DFT results

RPBE gives ScBiAlInO6 (space group No. 146) a theoretical E_g of 3.09 eV. r2SCAN+rVV10 predicts that IrPtO4 (iridium platinum oxide) (space group No. 164) has a theoretical E_g of 0.00 eV. r2SCAN predicts that RuCoNiSi6 (ruthenium cobalt nickel silicide) (space group No. 107) (pressure: 4.5 GPa) has a theoretical E_g of 0.00 eV. GW (G0W0@PBE) gives LaGaTe3 (lanthanum gallium telluride) (space group No. 156) a theoretical E_g of 0.58 eV. HSE06@PBE predicts that tungsten triselenide (space group No. 130) (under biaxial strain of -1.5% in the (001) plane, other dimensions fixed) has a theoretical E_g of 0.74 eV. LDA gives CrTiCN (space group No. 8) ((001)-plane biaxial strain: +2.4%) a theoretical E_g of 0.00 eV. PBE predicts that ordered PbSe0.5Te0.5 (space group No. 166) has a theoretical E_g of 0.63 eV. When PbSe0.5Te0.5 (alloy, Fm-3m) is measured, the band gap is 0.3 eV (300 K, optical gap). r2SCAN+D3(BJ) predicts that 14H-silicon carbide (space group No. 156) has a theoretical E_g of 2.18 eV. Experiment gives SiC (phase not stated) a band gap of 3.26 eV. PBE+D3(BJ) gives TaWS2Se2 (space group P-6m2) (+3% biaxial strain in the (0001) plane, other dimensions held) a theoretical E_g of 0.00 eV. GLLB-SC gives cubic barium titanate a theoretical E_g of 3.84 eV. In experiments on it, the band gap is 3.41 eV (thermal gap from high-temperature equilibrium conductivity (above 600 C), conductivity minimum vs PO2). HSEsol predicts that indium nitride (uniaxially strained by +1.6% along [0001]) has a theoretical E_g of 0.60 eV. In the lab, unstrained InN (P63mc) shows a band gap of 0.7 eV (300 K, direct). PBEsol predicts that Fe4B3 (iron boride) (space group No. 15) has a theoretical E_g of 0.00 eV. RPBE predicts that intermetallic TiMo6Al (space group No. 200) has a theoretical E_g of 0.00 eV. HSE06@PBE gives ordered GaSe0.5S0.5 (space group No. 160) (pressure: 1.5 GPa) a theoretical E_g of 1.69 eV. HSE06 predicts that La2ScAlO6 (lanthanum scandium aluminum oxide) (space group No. 87) ((001)-plane biaxial strain: +1%) has a theoretical E_g of 5.04 eV. PBE gives SnSi5C6 (space group No. 156) (pressure: 15 GPa) a theoretical E_g of 0.72 eV. PBE0 gives C2Ge5Si5 (space group Pm) a theoretical E_g of 0.00 eV. HSE06@PBE gives ZrPtS4 (zirconium platinum sulfide) (space group No. 10) a theoretical E_g of 1.22 eV. PBE predicts that RbAgF3 (space group Pm-3m) (started as Cmmm) has a theoretical E_g of 0.00 eV. PBE predicts that ordered HfGe0.5Si0.5O4 (space group No. 82) has a theoretical E_g of 4.60 eV. AM05 predicts that CSi4 (space group C2) has a theoretical E_g of 0.37 eV. As measured, Si0.8C0.2 (alloy, amorphous) has a band gap of 2.0 eV (film, plasma-deposited from SiH4 and C2H4). revPBE gives ordered Hf0.75Zr0.25O2 (space group No. 115) a theoretical E_g of 4.35 eV. GFN1-xTB (tight binding) predicts that Si2C3 (space group No. 160) (pressure: 6 GPa) (remark: doubtful: it relaxed to a cell whose proportions differ from the given one's by over 8%) has a theoretical E_g of 0.00 eV. PBE0 gives ordered AlP0.4As0.6 (space group No. 44) (lattice fixed to that of Ga5P2As3) a theoretical E_g of 2.67 eV. AM05 predicts that PbGeSi2O8 (space group No. 156) has a theoretical E_g of 0.72 eV. GW (G0W0@LDA) predicts that aluminum nitride ((0001)-plane biaxial strain: +3%) has a theoretical E_g of 5.22 eV. In the lab, unstrained AlN (P63mc) shows a band gap of 6.19 eV (7 K). PBE predicts that CdZnSi2O6 (space group R3) (+3% uniaxial strain along [1-100]) has a theoretical E_g of 2.97 eV. HSE06 gives ordered AlP0.2As0.8 (space group No. 119) a theoretical E_g of 2.17 eV. HSE06@PBE gives MgCdHfGeO6 (space group R3) a theoretical E_g of 4.70 eV. PBEsol gives Li2CdSiSe4 (space group No. 82) a theoretical E_g of 2.20 eV. PBEsol gives ordered Sn0.25Ge0.75 (space group No. 115) (uniaxially strained by +1% along [110]) a theoretical E_g of 0.00 eV. PW91 predicts that KScSn2O6 (potassium scandium tin oxide) (space group No. 123) has a theoretical E_g of 1.55 eV.